Compound; Symmetry; Case; Functional; Remark; Result; experimental value
tetragonal HfZrN2O; I4mm; under 3 GPa pressure; GGA-PBEsol; doubtful; "κ_lat ⊥ c at 300 K 21.81 W/(m·K); κ_ph ∥ c at 300 K 9.125 W/(m·K)"; -
wurtzite GaAs; P63mc; -1% biaxial strain in the (11-20) plane; r²SCAN; -; κ_lat ⊥ c at 300 K 40.39 W/(m·K); unstrained GaAs (F-43m): thermal conductivity 0.46 W/(cm K) (300 K)
CdI2-type hafnium disulphide; -; uniaxial strain ∥ [11-20]: -4.5%; rev-vdW-DF2; doubtful: two programs disagree under rev-vdW-DF2; "κ_lat ⊥ c at 300 K 18.64 W/(m·K); κ_ph ∥ c at 300 K 3.087 W/(m·K)"; -
rhombohedral magnesium cyanamide; R-3m; uniaxial strain ∥ [0001]: +1%; GGA-PBEsol; doubtful: two programs disagree under PBEsol; "κ_lat ⊥ c at 300 K 22.13 W/(m·K); average lattice thermal conductivity of the isotopically pure crystal at 300 K 24.86 W/(m·K)"; -
PbO; I4/m; -; r²SCAN; doubtful: two programs disagree under PBEsol; κ_lat ⊥ c at 300 K 0.594 W/(m·K); PbO (phase not stated): thermal conductivity 2.77 W/(m K) (ceramic, 311 K, not fully dense, bulk density 7.98 g/cm3, high vacuum apparatus)
tetragonal bismuth oxyselenide; I4/mmm; uniaxial strain ∥ [001]: +1%; GGA-PBEsol; doubtful; κ_lat ⊥ c at 300 K 3.236 W/(m·K); unstrained Bi2O2Se (I4/mmm): thermal conductivity 1.74 W/(m K) (single crystal, in the basal plane, 300 K, frequency-domain thermoreflectance)
TiSi3C4; P-4m2; -; GGA-PBEsol; doubtful: two programs disagree under PBEsol; "κ_lat ⊥ c at 300 K 147.4 W/(m·K); average lattice thermal conductivity of the isotopically pure crystal at 300 K 130.1 W/(m·K)"; -
tetragonal Ag2CdSiS4; I-42m; -; r²SCAN; doubtful; κ_lat ⊥ c at 300 K 0.709 W/(m·K); -